DFT results

ZnAgSrBa (space group No. 160) | r2SCAN+D3(BJ)-ATM | formation energy -0.19 eV/atom
Pt₂TiS₂Se₄ (space group No. 156) | HSE06+D3(BJ) (remark: doubtful: it includes the strain energy of another functional's geometry) | formation energy -0.75 eV/atom
ordered Hf₀.₅Zr₀.₅B₂ (space group No. 191) | PET-OMAD-S (machine-learned potential) | formation energy -1.07 eV/atom
Zn₃Pt₂Sc (space group No. 191) | r²SCAN | formation energy -0.73 eV/atom
NaK₃N₄Br₂ (space group No. 8) | HSE06 | formation energy -0.67 eV/atom
W2CoIrNi2Si6 (space group Fmm2) | HSE06 | formation energy -0.16 eV/atom
NbZrSrBaO₆ (space group No. 216) | LDA (remark: doubtful: it includes the strain energy of another functional's geometry) | formation energy -3.43 eV/atom
Sn4GeTe5 (space group I4) | PBEsol | formation energy -0.24 eV/atom
Mg3CdSe4 (space group R-3m) | MACE-MPA-0 (machine-learned potential) | formation energy -1.04 eV/atom
Ir₅Ta₃ (space group No. 38) | PBEsol | formation energy -0.58 eV/atom
SnSe (tin(II) selenide) (space group No. 156) | LDA | formation energy -0.33 eV/atom [experiment: SnSe (Pnma): formation enthalpy = -89.96 kJ/mol]
CaF2 (space group P42/mnm) | PBEsol | formation energy -3.90 eV/atom [experiment: CaF2 (Fm-3m): formation enthalpy = -1220 kJ/mol, or -4.215 eV/atom (298 K)]
AlSc₃N (space group No. 65) | r2SCAN+D3(BJ)-ATM | formation energy -1.16 eV/atom
GaLi₃ (space group No. 225) | r2SCAN+D3(BJ)-ATM | formation energy -0.23 eV/atom
Bi₂Sn₂Te₅ (space group No. 164) | rVV10 | formation energy -0.27 eV/atom
AuYLaGe (space group No. 38) | HSE06 | formation energy -0.92 eV/atom
NbTl₃O₄ (space group No. 44) | PBEsol | formation energy -1.55 eV/atom
Sc2O2Se (space group P-3m1) | r²SCAN | formation energy -3.23 eV/atom
PbZrO₄ (space group No. 88) | MS-PBEl | formation energy -2.01 eV/atom
In2B3AsBi4 (space group R3m) | r²SCAN | formation energy 0.48 eV/atom
Al₄InP₄As (space group No. 160) | LDA | formation energy -0.48 eV/atom
SrCaMgN6C6O6 (space group R3) | r2SCAN+D3(BJ)-ATM | formation energy -1.35 eV/atom
Al₄CO₄ (aluminium tetraoxycarbide) (space group No. 36) | vdW-DF2 | formation energy -2.74 eV/atom [experiment: formation enthalpy = -2303 kJ/mol, or -2.652 eV/atom (powder, 298.15 K, vapour pressure measurements)]
AlIn₄As₃Sb₂ (space group No. 44) | LDA | formation energy -0.18 eV/atom